Calculated properties

ordered HgTe0.75Se0.25 in P-43m, No. 215, Sb substitutional on Te, x_Sb = 16.7% / WC / theoretical gap between filled and empty levels 0.000 eV
ordered W0.5Mo0.5Te2 in C2/m, No. 12, 2D slab, 1-layer / DFT-PBE / theoretical smallest direct gap 1.109 eV
TaNb3C2N2 in Pmm2, No. 25 / TPSS (remark: doubtful: it includes the strain energy of another functional's geometry) / formation energy -0.78 eV/atom
In4AsP3 in P-43m / MACE-MPA-0 (machine-learned potential) / highest zone-centre vibration of the computed cell 305.6 cm⁻¹ / energy of mixing from InP and InAs in the F-43m structure 0.392 meV/atom
HfTa4C5 in C2/m, No. 12, neutral Hf on the Ta site (site 1 of 2), 30-atom cell, chemical potentials of the pure elements / PET-OMat-S (machine-learned potential) / formation energy -0.85 eV
HfZrTiS6 in R3, No. 146, 2D slab, 2L / rev-vdW-DF2 / ionization energy 6.38 eV
Ag2BrCl in P4/mmm / DFT-r2SCAN / mean electronic relative permittivity 4.867 / long-wavelength refractive index (mean over directions) 2.206
tetragonal GeO2 / DFT-PBE / volume 9.6 Å³/atom; vs measured: volume 9.21 Å³/atom (diffraction)